DFT results

PET-MAD-S 1.6 (machine-learned potential) predicts that cubic Sr2ZnMoO6 (Fm-3m) (at 5 GPa) (remark: without LO-TO splitting) has a top optical phonon of 861 cm⁻¹.
PBE gives B3 magnesium telluride (remark: without LO-TO splitting) a top optical phonon of 232 cm⁻¹. Experiment gives MgTe (phase not stated) a zone-centre TO phonon of 235 cm⁻¹ (300 K, Raman spectroscopy).
PET-OMAD-S (machine-learned potential) predicts that BAl3As4 (P-4m2) (remark: without LO-TO splitting) has a top optical phonon of 570 cm⁻¹.
PBE gives cubic Ni2MnGa (Fm-3m) (remark: without LO-TO splitting) a top optical phonon of 246 cm⁻¹.
PBEsol gives rhombohedral Pb2HfTiO6 (R3m) (remark: without LO-TO splitting) a top optical phonon of 809 cm⁻¹.
PBEsol gives SiO2 (I41/amd) (remark: without LO-TO splitting) a top optical phonon of 922 cm⁻¹. Experiment gives SiO2 (P42/mnm) a highest zone-centre phonon of 966.2 cm⁻¹ (Raman).
MACE-MPA-0 (machine-learned potential) predicts that tetragonal BaCaRu2O6 (P4/mmm) (remark: without LO-TO splitting) has a top optical phonon of 688 cm⁻¹.
r²SCAN predicts that delta-TiCu (remark: without LO-TO splitting) has a top optical phonon of 240 cm⁻¹.
PBE predicts that monoclinic Ti3VB4 (Pm) (remark: without LO-TO splitting) has a top optical phonon of 786 cm⁻¹.
PBEsol gives hcp Cu (P63/mmc) (at 3 GPa) (remark: without LO-TO splitting) a top optical phonon of 272 cm⁻¹.
rVV10 predicts that hexagonal NbW3Se8 (P-6m2) (+3% biaxial strain in the (0001) plane) (remark: without LO-TO splitting) has a top optical phonon of 284 cm⁻¹.
rev-vdW-DF2 gives monoclinic B3N2P (Cm) (remark: without LO-TO splitting) a top optical phonon of 1186 cm⁻¹.
r2SCAN+D4 gives GaP (R-3m) (+1% biaxial strain in the (11-20) plane) (remark: without LO-TO splitting) a top optical phonon of 461 cm⁻¹. As measured, unstrained GaP (zincblende, F-43m) has a highest zone-centre phonon of 365 cm⁻¹ (quoted experimental phonon frequency).
PET-OMat-S (machine-learned potential) gives orthorhombic AuIn8Sb (C222) (remark: without LO-TO splitting) a top optical phonon of 122 cm⁻¹.
PET-OMat-S (machine-learned potential) predicts that orthorhombic Ru3NiRh2Al6 (Cmmm) (remark: without LO-TO splitting) has a top optical phonon of 364 cm⁻¹.
PET-MAD-S 1.6 (machine-learned potential) predicts that monoclinic Ta3Nb3AsP5 (Cm) (remark: without LO-TO splitting) has a top optical phonon of 387 cm⁻¹.
PBEsol gives tetragonal BaAg2O2 (I41/amd) (remark: without LO-TO splitting) a top optical phonon of 526 cm⁻¹.
PBE+D3(BJ) gives hexagonal ordered In0.5Ga0.5Te (P-6m2) (remark: without LO-TO splitting) a top optical phonon of 271 cm⁻¹.
LDA predicts that orthorhombic InBSb2 (Pmma) (remark: without LO-TO splitting) has a top optical phonon of 694 cm⁻¹.
PBE+D4 predicts that defect chalcopyrite zinc indium selenide (+2% biaxial strain in the (001) plane) (remark: without LO-TO splitting) has a top optical phonon of 238 cm⁻¹.
MACE-MPA-0 (machine-learned potential) predicts that rhombohedral In5GaAlN7 (R3m) (remark: without LO-TO splitting) has a top optical phonon of 722 cm⁻¹.
Stillinger-Weber (force field) predicts that tetragonal ordered CdS0.5Se0.5 (P-4m2) (+1.5% biaxial strain in the (001) plane) (remark: without LO-TO splitting) has a top optical phonon of 366 cm⁻¹.
MACE-MPA-0 (machine-learned potential) gives monoclinic AlInGa4As6 (Cm) (+2.4% biaxial strain in the (001) plane) (remark: without LO-TO splitting) a top optical phonon of 317 cm⁻¹.
PET-OMAD-S (machine-learned potential) gives Al6PAs5 (P3m1) (remark: without LO-TO splitting) a top optical phonon of 434 cm⁻¹.